DFT results

Q: What does r²SCAN give for PtPdSr₅ [No. 11]?
A: The energy of formation is -0.5 eV per atom.

Task: estimate the r²SCAN result for V₃Bi₂S₆ [No. 193].
Answer: states at the Fermi level 0.11 per eV per atom

Q: What does r²SCAN give for Zn₃Mn₄Cr₂C₃ [No. 15]?
A: The states at the Fermi level is 0.25 per eV per atom.

Q: What does r²SCAN + spin-orbit coupling give for Ac₂NaCsO₄ [No. 63]?
A: The valence spin splitting is 0.00 meV, the valence spin splitting coefficient α is 0.00 eV Å, the conduction spin splitting is 0.00 meV and the conduction spin splitting coefficient α is 0.00 eV Å.

Task: estimate the r²SCAN result for SrPd4O8 [R-3m].
Answer: electron density of states mass 13 m_e, effective density of conduction states at 300 K 1.2e+21 per cm³, distance to the next conduction band of its spin 0.00 eV, hole mass 4.0 m_e, hole density of states mass 6.5 m_e and effective density of valence states at 300 K 4.1e+20 per cm³

Q: What does r²SCAN give for Ir₃LaGe₂ [No. 191]?
A: The unscreened plasma energy of free electrons is 5.09 eV, the least unscreened plasma energy over polarisations is 2.94 eV, the lowest plasmon is 15.03 eV, the plasmonic quality −ε1/ε2 at 633 nm is 0.11, the sunlight absorbed by an opaque piece is 40 % and the daylight through a 10 nm film is 26 %.

Task: estimate the r²SCAN result for W₃VTa [No. 63].
Answer: shear modulus 92.0 GPa, Young's modulus 248 GPa, Poisson ratio 0.35, density 16.6 g/cm³, hydrostatic bulk modulus 269 GPa and universal anisotropy index 0.31

Q: What does r²SCAN give for Al₂Ca₅Ge₂N₈ [No. 60]?
A: The shear modulus is 76.2 GPa, the Young's modulus is 191 GPa, the Poisson ratio is 0.25, the density is 3.72 g/cm³, the hydrostatic bulk modulus is 128 GPa and the universal anisotropy index is 0.08.

Task: estimate the r²SCAN result for ordered LaMg₀.₅Zn₀.₅ [No. 123].
Answer: elastic constant (C11) 56.8 GPa, elastic constant (C12) 36.7 GPa, elastic constant (C13) 32.3 GPa, elastic constant (C33) 49.6 GPa, elastic constant (C44) 36.4 GPa and elastic constant (C66) 33.5 GPa

Q: What does r²SCAN give for In₅FeTi [No. 123]?
A: The elastic constant (C11) is 115 GPa, the elastic constant (C12) is 30.2 GPa, the elastic constant (C13) is 57.7 GPa, the elastic constant (C33) is 117 GPa, the elastic constant (C44) is 31.1 GPa and the elastic constant (C66) is 30.4 GPa.

Task: estimate the r²SCAN result for Hf₂ThN₄ [No. 63].
Answer: mean Bader basin volume (Th) 17.3 Å³, mean Bader basin volume (Hf) 10.6 Å³ and mean Bader basin volume (N) 13.6 Å³

Task: estimate the HSE06 result for URa₂K₃O₆ [No. 12].
Answer: sizes of the largest moments within atomic spheres (U) 0.89 μB

Task: estimate the r²SCAN result for Nb3AlC2 [P63/mmc].
Answer: mean interband ε2 from 800 to 2500 nm 31

Q: What does r²SCAN give for Ba5Au6 [Cmmm]?
A: The absorption of a small sphere in water (400 to 700 nm) is 30 μm²/μm³ and the absorption of a small sphere in water (700 to 1350 nm) is 9.2 μm²/μm³.

Q: What does r²SCAN give for Fe₂KSe₃ [No. 63]?
A: The mean Bader charge (K) is 0.86 e, the mean Bader charge (Fe) is 0.86 e and the mean Bader charge (Se) is -0.86 e.

Q: What does r²SCAN give for Gd₂CN₃I [No. 65]?
A: The energy of formation is -1.3 eV per atom.

Task: estimate the r²SCAN result for Ta6Nb [R-3].
Answer: mean Bader charge (Ta) -0.02 e and mean Bader charge (Nb) 0.14 e

Q: What does r²SCAN give for Zr2TiPtN [P4/mmm]?
A: The net moment is 0.2 μB per atom.

Q: What does r²SCAN+U give for BaYFeO4 [Pnma]?
A: The volume is 14 Å³ per atom.
In experiments on it, the volume is 13.70 Å³/atom (295 K, diffraction).

Q: What does r²SCAN give for NiLa₄ [No. 87]?
A: The states at the Fermi level per eV per atom of its element (La 5d) is 0.84, the states at the Fermi level per eV per atom of its element (La 4f) is 0.090 and the states at the Fermi level per eV per atom of its element (Ni 3d) is 0.62.

Task: estimate the r²SCAN result for SnIn₁₂Mg₆ [No. 166].
Answer: width of hyperbolic range 0.00 eV and mean interband ε2 from 800 to 2500 nm 90

Q: What does r²SCAN give for InLiKF₅ [No. 15]?
A: The energy above hull is 13 meV/atom, the cohesive energy is 4.14 eV/atom and the density is 3.43 g/cm³.

Q: What does r²SCAN give for AgPtPd₁₄ [No. 38]?
A: The magnetisation is 0.28 T and the spin polarisation at Fermi level is -61 %.

Q: What does r²SCAN+rVV10 give for AuGdEuTe₃ [No. 11]?
A: The energy of formation is -1.4 eV per atom.